First-principles data

With r²SCAN, we obtain for a Ta_Nb center in NbTl₃Se₄ (space group I4̄3m) (1 of 4 replaced) a theoretical largest energy gap near the Fermi level of 2.385 eV and a theoretical E_gap (HOMO-LUMO) of 2.385 eV.
With r²SCAN, we obtain for a neutral O vacancy in CaO (space group I4/mmm) (under +3% of biaxial strain in the (001) plane, 32-atom cell) a theoretical largest energy gap near the Fermi level of 2.805 eV and a theoretical E_gap (HOMO-LUMO) of 0.877 eV. Experimentally, undoped CaO (rocksalt, Fm-3m) has a band gap of 6.9 eV.
With GGA-PBE, we obtain for a (110)-oriented slab of FeCo (around 12 angstroms thick, outermost iron swapped out for ruthenium) a net magnetic moment μ of 2.07 μB per atom.
With HSE06@PBE, we obtain for Ag substituting for Hg in Cs2HgS2 (space group P21/c) (1 in 6) a theoretical largest energy gap near the Fermi level of 2.440 eV, a theoretical E_gap (HOMO-LUMO) of 0.779 eV, a net magnetic moment of the simulation cell (spin only) of 1 Bohr magnetons and a largest atomic spin magnetic moment of 0.177 Bohr magnetons.
With RPBE, we obtain for Cd₄TeS₃ (space group P4̄3m) a volume per atom of 29.7 A^3/atom.
With CHGNet 0.3.0 (machine-learned potential), we obtain for the (100) surface of W2MoSi6 (space group C2/m) (15.7 Å film) a surface energy γ of 0.62 J/m^2.
With WC, we obtain for an I_Se center (site 1 of 3) in PbPSe₃ (space group P2₁/c) (1 of 24 replaced) (remark: doubtful: it includes the strain energy of another functional's geometry) a substitution energy of 0.47 eV.
With GGA-PBEsol, we obtain for VFeLiO₄ (space group Cmcm) an E_form of -2.00 eV/atom.
With GGA-PBE, we obtain for a MnNbB₂(010) slab (space group Amm2) (6.4 Å thick film) a WF of 4.40 eV.
With GGA-PBE, we obtain for the (010) surface of Li2GaAlO4 (space group C2/m) (5.7 Å film) a theoretical minimum direct band gap of 3.069 eV.
Calculations on a SnAuNi₂(001) slab (space group Cmcm) (4.3 Å thick film) with GGA-PBE yield a WF of 4.63 eV.
With r²SCAN+SOC, we obtain for TaTiSi₄ (space group Amm2) (remark: doubtful: it includes the strain energy of another functional's geometry) an E_form of -0.40 eV/atom.
Calculations on Al substituting for Sn in ilmenite-type ZnSnO3 (space group R-3) (1 in 8) with GGA-PBE yield a net magnetic moment of the simulation cell (spin only) of 0.999 Bohr magnetons and a largest atomic spin magnetic moment of 0.085 Bohr magnetons.
With r²SCAN, we obtain for a neutral Va_N center (next to 5 Ti and 1 Zr) in Ti₅ZrN₆ (space group C2/m) (supercell of 36 atoms) an electronic density of states near the Fermi level (within about 0.4 eV) of 0.394 states/eV per atom.
With GGA-PBEsol, we obtain for Sc2YInAl2N6 (space group P1) (remark: doubtful: it includes the strain energy of another functional's geometry) an E_form of -1.35 eV/atom.
Calculations on SiS₂ (space group P2₁/c) with r²SCAN+rVV10 yield a theoretical Eg of 3.36 eV.
Calculations on a Zn₂Mg₃O₅(010) slab (space group Immm) (6.4 Å thick film) with PBE+D3(BJ) (remark: doubtful: it includes the strain energy of another functional's geometry) yield a surface energy γ of 1.22 J/m^2.
With LDA, we obtain for Ni₂FeMn (space group I4̄m2) (remark: not the ground state) a net magnetic moment μ of 0.33 μB per atom.
Calculations on Cs2Mn3S4 (space group Ibam) with GGA-PBEsol (remark: not the ground state) yield an a of 5.987 Å, a cell parameter along the b axis of 11.45 Å and a c-axis lattice parameter of 13.80 Å. When it is measured, a = 5.94, b = 11.49, c = 14.169 Å (diffraction, on the paper's own axes).
Calculations on BiSbS₃ (space group Cm) with PBE+D3(BJ) yield a volume per atom of 24.3 A^3/atom.
Calculations on a (111)-oriented slab of ZnPt₃ (around 9 angstroms thick, outermost zinc swapped out for aluminum) with GGA-PBE yield an electronic density of states near the Fermi level (within about 0.2 eV) of 0.844 states/eV per atom.
Calculations on GeSi₅N₈ (space group R3̄m) with PW91 yield a theoretical largest energy gap near the Fermi level of 2.304 eV and a theoretical E_gap (HOMO-LUMO) of 2.304 eV.
With r²SCAN, we obtain for Ga₆Sb₄AsP (space group Cm) a mean interatomic distance between arsenic and its 4 nearest neighbouring atoms of 2.485 Å and a mean interatomic distance between phosphorus and its 4 nearest neighbouring atoms of 2.408 Å.
With HSE, we obtain for a cubic InN(110) slab (7.1 Å thick film) a theoretical Eg of 1.38 eV. Measurements on bulk InN (zincblende, F-43m) find a band gap of 0.61 eV (direct).